DFT results

Y2Pt2In [P4/mbm], +3% biaxial strain in the (001) plane, other dimensions held by PBEsol (remark: doubtful) -> density of states within about 0.2 eV of the Fermi energy 0.514 states/eV per atom
Ga4P2AsSb [P3m1], -1.5% (0001) biaxial strain by r2SCAN -> energy relative to the unstrained structure 5.880 meV atom⁻¹, avg. in-plane stress (+ = tension) -2.684 GPa
Sc5Sb [Cmmm], at 0.5 GPa by PBEsol -> cell volume per atom 22.2 Å^3/atom
Mg2HgO3 [P2/m], using the Mg2CdO3 cell parameters by HSE06 -> theoretical direct gap Eg,dir 1.228 eV
Co4Cu3 [I4/mmm] by r2SCAN -> total magnetic moment per atom 1.00 μB per atom
Pb3O4 [Pbam] by PBEsol -> cell volume per atom 16.6 Å^3/atom [experiment: Pb3O4 (P42/mbc): volume = 18.20 Å³/atom (293 K, diffraction)]
Tl4CdHgSi2Se8 [P-42m] by SCAN (remark: doubtful) -> imaginary refractive index (589 nm) 0.427
TaNb2SiC4 [P3m1], P3m1 ordered phase, 10% dissimilar pairs by PBEsol -> cell volume per atom 13.0 Å^3/atom
Cr4InGa [P4/nmm] by PBEsol (remark: doubtful) -> cell volume per atom 13.1 Å^3/atom
CaZn2Ga [R-3m] by PBEsol -> bulk elastic modulus 50 GPa
Ti3HfO [Pm-3m] by HSE06 -> lowest Γ-point phonon frequency excluding acoustic modes (imaginary reported as negative) 158.1 1/cm
Ba2LaTaO6 [R-3], -1.5% (11-20) biaxial strain by SevenNet-l3i5 (machine-learned potential) (remark: doubtful: the cells may differ in a second way, such as a distortion that only some of them made, so their differences needn't come from the stated change) -> energy relative to the unstrained structure 3.527 meV atom⁻¹, avg. in-plane stress (+ = tension) -2.713 GPa